Calculations on Ge replacing Ga (Ge<sub>Ga</sub>) in Al1 Ga3 Sb4 (space group P-43m, #215) (1 in every 12 substituted) with PBE (remark: doubtful) yield a substitution energy of 0.94 eV.
Calculations on a 2D sheet of Ge2 S1 Se1 (space group Pmc2<sub>1</sub>, #26) (thickness of 2 layers) with rev-vdW-DF2 yield a mean nearest-neighbor separation of 2.480 Å, a geometric thickness (center to center of the outermost atoms) of 7.999 Å and an average interlayer spacing of 5.371 Å.
Calculations on the (100) surface of Al4 Cu1 Rh1 (space group I422, #97) (thickness t = 8.9 Å) with LDA (remark: doubtful) yield a D(E) averaged from about 0.2 eV below to about 0.2 eV above E<sub>F</sub> of 0.400 states/eV per atom.
With PBEsol, we obtain for the (100) surface of Cl3 Ge1 Rb1 (space group P2<sub>1</sub>/m, #11) (thickness t = 16.4 Å) an EA of 2.17 eV.
Calculations on the (11-20) surface of IrAl3 (space group R-3m) (7.2 Å film) with r²SCAN yield an E<sub>surf</sub> of 1.63 J m-2.
With PBEsol, we obtain for Zn replacing In (Zn<sub>In</sub>) (site 2 of 3) in Al2 As1 In3 P4 (space group Cm, #8) (1 in every 9 substituted) a unit cell dimension a of 13.40 Å, a lattice parameter b of 4.005 Å, a c of 9.916 Å, a mean dopant-site bond length (CN = 4) of 2.383 Å and a relative variation of the volume per atom of -1.705 %.
Calculations on a 2D sheet of Pt3 S4 Se2 with r²SCAN yield an EA of 4.49 eV.
With PBEsol, we obtain for the (110) surface of cubic TiH<sub>2</sub> (thickness t = 14.1 Å) a calculated band gap of 0.00 eV. Experiment gives bulk TiH2 (Fm-3m) a band gap of 0 eV (metallic, no gap).
With PBE, we obtain for the (11-20) surface of Al1 In1 N1 Sb1 (space group R3m, #160) (thickness t = 5.9 Å) an E<sub>surf</sub> of 0.41 J m-2.
With PBEsol, we obtain for Al1 Mn2 Zn1 (space group P4/mmm, #123) a D(E) averaged from about 0.2 eV below to about 0.2 eV above E<sub>F</sub> of 0.692 states/eV per atom, a mean magnitude of the group velocity on the Fermi surface of 3.665 10⁵ m/s, a spin polarization around the Fermi energy of -47.71 %, a G<sub>Hill</sub> of 78.59 GPa, a Hill-averaged Young's modulus of 197.0 GPa and an elastic constant C<sub>11</sub> of 259.5 GPa.
With r²SCAN, we obtain for neutral interstitial Li (Li<sub>i</sub>) in Cd1 Hg1 S1 Se1 (space group P3m1, #156) (36-atom supercell, elemental reference states) an E<sub>f</sub> of -0.99 eV.
With PET-OMat-S (machine-learned potential), we obtain for the (010) surface of In2 Mg1 (space group C2/m, #12) (thickness t = 8.7 Å) an E<sub>surf</sub> of 0.47 J m-2.